r2SCAN-L gives YLuF2Cl4 (C2) a formation energy of -3.07 eV atom⁻¹.
rVV10 gives CrSeTe (P3m1) a N(E) within ~0.2 eV of E_F of 0.553 states/eV per atom, an avg. Fermi velocity v_F of 4.245 10⁵ m/s, a spin polarization near the Fermi level of 52.62 % and a maximum site-projected spin moment of 2.609 μ_B.
r2SCAN+rVV10 gives tetragonal yttrium nickel gold carbide (Y2NiAuC) (P4/mmm) a N(E) within ~0.2 eV of E_F of 0.606 states/eV per atom.
PBEsol gives monoclinic In5P3As2 (Cm) (under an applied pressure of 2 GPa) a volume per atom of 25.7 Å3/atom.
HSE06 gives Si7C (Pmm2) (+2.4% uniaxial strain along [010]) (remark: doubtful: the run may have ended in a false, metastable or unconverged electronic or spin state) a theoretical bandgap energy of 0.00 eV.
PBEsol gives rhombohedral indium aluminum antimonide (In2Al3Sb5) (R3m) a frequency of the lowest Γ-point optical mode (negative values denote imaginary frequencies) of 26.98 1/cm, a κ_l,avg (300 K) of 11.74 W/(m K), a lattice thermal conductivity perpendicular to the c axis at 300 K of 13.44 W/(m K) and an isotopically pure lattice thermal conductivity κ_pure at 300 K, averaged over x, y and z of 11.85 W/(m K).
PET-OMAD-S (machine-learned potential) gives α-quartz germanium dioxide (P3121) (under biaxial strain of +3% in the (0001) plane) (remark: without LO-TO splitting) an ω_max(Γ) of 904 1/cm. As measured, unstrained GeO2 (P3121) has a highest zone-centre phonon of 960 cm⁻¹ (Raman).
r2SCAN gives cubic intermetallic LiMoOsIn (F-43m) a N(E) within ~0.2 eV of E_F of 0.097 states/eV per atom.
HSE06+D3(BJ) predicts that rhombohedral niobium disulfide (R-3m) (under an applied pressure of 1.5 GPa) has a frequency of the lowest Γ-point optical mode (negative values denote imaginary frequencies) of 242.4 1/cm.
PBEsol predicts that tetragonal intermetallic V3Cu2 (I4/mmm) (under an applied pressure of 3 GPa) has a volume per atom of 12.1 Å3/atom.
LAK predicts that trigonal potassium lead tin phosphide (K2PbSnP2) (P3m1) has a theoretical E_g (direct) of 0.936 eV.
LDA predicts that cubic intermetallic CrSn4 (Im-3m) has a total magnetic moment per atom of 0.50 Bohr magnetons per atom.
SevenNet-0 (machine-learned potential) gives tetragonal BeHgGeSe4 (I-4) a volume per atom of 25.2 Å3/atom.
HSE06 gives ScFe (Pm-3m) a total magnetic moment per atom of 0.85 Bohr magnetons per atom.
r2SCAN gives rhombohedral mercury lead chloride (HgPbCl6) (R-3) (lattice fixed to that of HgSnCl6) (remark: doubtful) an average electronic part of the relative permittivity of 5.356 and a static refractive index n(0) averaged over directions of 2.314.
PBEsol gives orthorhombic intermetallic Sr2Cu2Zn (Immm) an isotropic aggregate V_P of 3.296 km s⁻¹, a shear sound speed (polycrystalline) of 1.805 km s⁻¹ and a Θ_D (elastic) of 208.9 K.